Computed values

According to DFT (r2SCAN), chalcopyrite BeSiN2 (I-42d) has a lattice parameter along the a axis of 4.055 Å and a c of 8.121 Å.

According to DFT (PBE), alpha-WO3 (P4/nmm) has a lattice parameter along the a axis of 5.366 Å and a c of 3.984 Å. When it is measured, a = 5.303, c = 3.935 Å (diffraction).

According to PBE+D3(BJ), the point defect Br_{Se} (next to 6 Sb) in BiSb3Se3Te3 (Cm) (1 out of 9) has a lattice parameter along the a axis of 7.406 Å, a b-axis lattice constant of 4.216 Å, a c of 19.09 Å, a mean dopant–neighbour distance over the 6 closest atoms of 3.139 Å and a relative variation of the volume per atom of 1.262 %.

At the DFT (PBEsol) level, Ga4Al3Sb7 (Cm) shows a lattice parameter along the a axis of 7.519 Å, a b-axis lattice constant of 4.341 Å and a c of 24.91 Å.

According to DFT (PBEsol), CeZrNi4 (F-43m) has a lattice parameter along the a axis of 6.972 Å.

At the DFT (r2SCAN) level, the point defect Al_{Si} (site 3 of 5) in Sn2Si5Ge7 (Cm) (1 out of 15) shows a lattice parameter along the a axis of 6.975 Å, a b-axis lattice constant of 4.025 Å, a c of 23.40 Å, a mean dopant–neighbour distance over the 4 closest atoms of 2.472 Å and a relative variation of the volume per atom of 0.288 %.

At the DFT (PBE) level, antiperovskite Sc3InC (Pm-3m) shows a lattice parameter along the a axis of 4.557 Å, a mass per unit volume of 4.593 g/cc, an avg. NN distance rNN of 2.467 Å and an average distance from In to its 12 nearest neighbors of 3.222 Å. Experimentally, it has a = 4.54 Å (powder).

At the DFT (r2SCAN) level, the point defect Nb_{Ru} in RuO2 (P42/mnm) (1 out of 8) shows a lattice parameter along the a axis of 4.544 Å, a c of 3.090 Å, a mean dopant–neighbour distance over the 6 closest atoms of 1.985 Å and a relative variation of the volume per atom of 2.009 %.

According to DFT (PBEsol), the point defect Nb_{Ti} in TiO2 (Pnma) (1 out of 8) has a lattice parameter along the a axis of 6.022 Å, a b-axis lattice constant of 3.809 Å, a c of 8.874 Å, a mean dopant–neighbour distance over the 5 closest atoms of 1.923 Å and a relative variation of the volume per atom of 2.775 %.

According to DFT (PBEsol), Ru has a lattice parameter along the a axis of 2.692 Å and a c of 4.245 Å. In experiments on Ru (P63/mmc), a = 2.704, c = 4.281 Å (293 K).

At the DFT (PBEsol) level, InGaO3 (Cm) shows a lattice parameter along the a axis of 12.52 Å, a b-axis lattice constant of 3.230 Å, a c of 6.026 Å, a mass per unit volume of 6.417 g/cc, an avg. NN distance rNN of 1.944 Å and a β (conventional cell) of 98.97 °.

At the DFT (PBE) level, NiZnAl2 (P21/m) shows a lattice parameter along the a axis of 6.268 Å, a b-axis lattice constant of 2.899 Å, a c of 6.324 Å, a mass per unit volume of 5.157 g/cc, an avg. NN distance rNN of 2.477 Å and a β (conventional cell) of 93.91 °.

According to PBE+D3(BJ), ZrTe2 (P-3m1) has a lattice parameter along the a axis of 3.864 Å, a c of 6.513 Å, a mass per unit volume of 6.832 g/cc, an avg. NN distance rNN of 2.881 Å and an average spacing between neighboring layers of 6.513 Å. When it is measured, a = 3.95, c = 6.63 Å (octahedral coordination) and the density is 6.38 g/cm³.

At the DFT (PBEsol) level, MgZn3O4 (P3m1) shows a lattice parameter along the a axis of 3.248 Å, a c of 10.35 Å, a mass per unit volume of 4.995 g/cc, an avg. NN distance rNN of 1.971 Å and a smallest interatomic separation of 1.960 Å.

According to DFT (PBEsol), Cs2CrS2 (Ibam) has a lattice parameter along the a axis of 7.083 Å, a b-axis lattice constant of 13.82 Å and a c of 6.379 Å.

According to rev-vdW-DF2, Se substituting for Te (next to 2 Pt and 1 Zr) in ZrPtS2Te2 (Pm) (1 in 8) has a lattice parameter along the a axis of 6.148 Å, a b-axis lattice constant of 3.752 Å, a c of 6.134 Å, a mean dopant–neighbour distance over the 3 closest atoms of 2.568 Å and a relative variation of the volume per atom of -1.415 %.

According to DFT (PBE), MgPtO2 (R-3m) has a lattice parameter along the a axis of 2.969 Å and a c of 18.36 Å.

At the DFT (PBEsol) level, the point defect Zn_{In} (next to 2 As and 2 Sb) in In3AsSb2 (Imm2) (with 16.7% zinc) shows a lattice parameter along the a axis of 4.394 Å, a b-axis lattice constant of 13.36 Å, a c of 6.328 Å, a mean dopant–neighbour distance over the 4 closest atoms of 2.557 Å and a relative variation of the volume per atom of -4.529 %.

According to DFT (PBE), SnGe7 (P-43m) has a lattice parameter along the a axis of 5.882 Å.

At the DFT (PBEsol) level, Sb substituting for Ge (site 3 of 9) in SiGe3 (P3m1) (1 in 36) shows a lattice parameter along the a axis of 3.974 Å, a c of 19.57 Å, a mean dopant–neighbour distance over the 4 closest atoms of 2.627 Å and a relative variation of the volume per atom of 1.425 %.

According to DFT (PBEsol), the point defect Nb_{Ta} in TiTaAl2 (Pmmm) (1 out of 8) has a lattice parameter along the a axis of 2.813 Å, a b-axis lattice constant of 4.068 Å, a c of 5.605 Å, a mean dopant–neighbour distance over the 12 closest atoms of 2.838 Å and a relative variation of the volume per atom of 0.008 %.

At the DFT (PBEsol) level, Al substituting for Ge (site 6 of 6) in Sn2Ge3 (Cm) (1 in 18) shows a lattice parameter along the a axis of 14.15 Å, a b-axis lattice constant of 4.250 Å, a c of 10.46 Å, a mean dopant–neighbour distance over the 4 closest atoms of 2.558 Å and a relative variation of the volume per atom of 0.095 %.

According to DFT (r2SCAN), PdNi7Ge4Si4 (Pm) has a lattice parameter along the a axis of 5.310 Å, a b-axis lattice constant of 6.778 Å, a c of 5.772 Å and a β (conventional cell) of 90.15 °.

According to PBE+D3(BJ), Te substituting for I (site 1 of 2) in Sb2SSeI2 (P21/m) (12.5% Te) has a lattice parameter along the a axis of 8.560 Å, a b-axis lattice constant of 4.081 Å, a c of 10.13 Å, a mean dopant–neighbour distance over the 2 closest atoms of 3.022 Å and a relative variation of the volume per atom of -0.931 %.

According to DFT (PBEsol), Al2PSb (R3m) has a lattice parameter along the a axis of 4.106 Å, a c of 20.24 Å, a mass per unit volume of 3.485 g/cc, an avg. NN distance rNN of 2.450 Å and a smallest interatomic separation of 2.372 Å.

At the DFT (PBEsol) level, N substituting for O in wurtzite ZnO (P63mc) (25% N) shows a lattice parameter along the a axis of 3.197 Å, a c of 5.318 Å, a mean dopant–neighbour distance over the 4 closest atoms of 1.958 Å and a relative variation of the volume per atom of -0.776 %.

At the DFT (PBEsol) level, B1 GeC shows a lattice parameter along the a axis of 4.344 Å, a mass per unit volume of 6.859 g/cc, an avg. NN distance rNN of 2.172 Å and a smallest interatomic separation of 2.172 Å.

At the DFT (PBEsol) level, TiMo2 (Fmmm) shows a lattice parameter along the a axis of 3.118 Å, a b-axis lattice constant of 4.517 Å, a c of 13.12 Å, a mass per unit volume of 8.620 g/cc, an avg. NN distance rNN of 2.670 Å and a smallest interatomic separation of 2.655 Å.

At the DFT (PBEsol) level, N substituting for C in Li2Fe2CS (P4mm) (1 in 4) shows a lattice parameter along the a axis of 3.493 Å, a c of 5.363 Å, a mean dopant–neighbour distance over the 4 closest atoms of 1.918 Å and a relative variation of the volume per atom of -0.787 %.

According to DFT (PBEsol), the point defect In_{Al} (4-fold site) in LaAuAl3 (I4mm) (1 out of 15) has a lattice parameter along the a axis of 4.365 Å, a c of 10.87 Å, a mean dopant–neighbour distance over the 4 closest atoms of 2.724 Å and a relative variation of the volume per atom of 1.317 %.

According to DFT (PBEsol), the point defect Bi_{Ru} (site 2 of 2) in PbRu3O8 (C2/m) (1 out of 6) has a lattice parameter along the a axis of 9.356 Å, a b-axis lattice constant of 6.508 Å, a c of 4.700 Å, a mean dopant–neighbour distance over the 6 closest atoms of 2.170 Å and a relative variation of the volume per atom of 5.517 %.

According to DFT (PBE), the point defect Al_{Ga} (site 1 of 3) in Lu2CoGa8 (P4/mmm) (with 12.5% aluminum) has a lattice parameter along the a axis of 4.188 Å, a c of 11.01 Å, a mean dopant–neighbour distance over the 3 closest atoms of 2.492 Å and a relative variation of the volume per atom of -0.462 %.